EV93 run on CoCuSnBi in P3m1 finished: electronic density of states near the Fermi level (within about 0.4 eV) = 0.637 states/eV per atom
HSEsol run on SrCoGa5 in P4/mmm, Al substituting for Ga (12-fold site), 1 in 20 finished: electronic density of states near the Fermi level (within about 0.4 eV) = 0.304 states/eV per atom
r²SCAN run on Cu2HgSnSe2Te2 in C2, Br substituting for Se, 1 in 8 finished: electronic density of states near the Fermi level (within about 0.4 eV) = 0.177 states/eV per atom
LDA run on Hf2TaSe3Te3 in P3m1, neutral Ta-on-Hf antisite defect (next to 6 Te), 36-atom cell finished: electronic density of states near the Fermi level (within about 0.4 eV) = 0.400 states/eV per atom
HSE06 run on Ca4FeNi2C5 in C2/m (remark: not the ground state; doubtful: the cell isn't fully relaxed) finished: electronic density of states near the Fermi level (within about 0.4 eV) = 0.152 states/eV per atom, degree of spin polarisation around EF = -7.20 %, highest spin magnetic moment among all atomic sites = 2.761 μ_B
HSE03 run on Pd4Ag in R-3m, neutral missing Ag atom, 35-atom cell finished: electronic density of states near the Fermi level (within about 0.4 eV) = 1.133 states/eV per atom
rev-vdW-DF2 run on CoPt3 in Pm-3m finished: electronic density of states near the Fermi level (within about 0.4 eV) = 1.334 states/eV per atom, degree of spin polarisation around EF = -43.30 %, highest spin magnetic moment among all atomic sites = 1.825 μ_B [measured: ordered moment = 1.64 μB (for Co, polarized neutron diffraction)]
MS1 run on BaRhPtIn2 in P4/nmm, neutral Rh vacancy, 30-atom cell finished: electronic density of states near the Fermi level (within about 0.4 eV) = 0.511 states/eV per atom
r2SCAN+rVV10 run on Y3NiZn2Al3 in P-62m, neutral He interstitial, 27-atom cell finished: electronic density of states near the Fermi level (within about 0.4 eV) = 0.539 states/eV per atom
r²SCAN run on Ti4WGe3 in I4/mcm finished: electronic density of states near the Fermi level (within about 0.4 eV) = 0.672 states/eV per atom
HSE06 run on Ti2NbSn in Fm-3m, As replacing Sn, 1 in 8 finished: electronic density of states near the Fermi level (within about 0.4 eV) = 0.543 states/eV per atom
PBEsol run on HfTiN2 in P63/mmc, neutral missing Ti atom, 32-atom cell finished: electronic density of states near the Fermi level (within about 0.4 eV) = 0.218 states/eV per atom